DFT results

Hf₂Se₁₀Zr₃ [No. 12] / r2SCAN+D3(BJ)-ATM / calculated band gap: 0.7 eV
Au4Cu5Zn [C2/m], (110) surface, 11.2 Å film / DFT (PBEsol) / calculated band gap: 0.0 eV
Fe₂Ni₄Pt [No. 8] / HSE06 hybrid DFT / calculated band gap: 0.0 eV
IrSi₂Y₂, slab cut parallel to the (100) plane, about 13 Å thick (on the ordered crystal's own axes), with La for the outermost Y / DFT (PBEsol) / calculated band gap: 0.0 eV
BaIr₂Sn₂ [No. 139], (101) slab, 12.5 Å film / HSE06 hybrid DFT / calculated band gap: 0.0 eV
MoTe2 [P-6m2], sheet, 2 layers / DFT-LDA / calculated band gap: 1.1 eV [expt.: MoTe2 (phase not stated): optical gap 1.1 eV (monolayer, A-exciton energy)]
NaSr2O6At [Fm-3m] / r2SCAN meta-GGA / calculated band gap: 1.7 eV
BiSn₂Zn [No. 160] / HSE06 hybrid DFT / calculated band gap: 0.0 eV
CoI₂O₆ [No. 4], (100) slab, 10.8 Å film / PBEsol+DMFT / calculated band gap: 3.1 eV [expt.: bulk CoI2O6 (P21): band gap 3.7 eV (powder, optical absorption edge)]
Sb₃Ti₅ [No. 140] / HSE06 hybrid DFT / calculated band gap: 0.0 eV
CuGa₃In [No. 11], (010) slab, 5.8 Å film / HSE06 hybrid DFT / calculated band gap: 0.0 eV
AsHgSbSr₂ [No. 36], (100) slab, 4.6 Å film / r2SCAN meta-GGA / calculated band gap: 0.4 eV
HfPt2Cu, (100) film, about 8 Å thick ({110} on the underlying tetragonal axes), with Li for the outermost Cu / r2SCAN meta-GGA / calculated band gap: 0.0 eV
Au₆MgPd [No. 69], (110) slab, 11.7 Å film / HSE06 hybrid DFT / calculated band gap: 0.0 eV
Mn₂Pt₅Zn, slab cut parallel to the (100) plane, about 8 Å thick ({110} on the underlying cubic axes), with Fe for the outermost Mn / HSE06 hybrid DFT / calculated band gap: 0.0 eV
CrCs₂F₆Na [No. 225], (110) slab, 12.2 Å film / r2SCAN meta-GGA / calculated band gap: 2.9 eV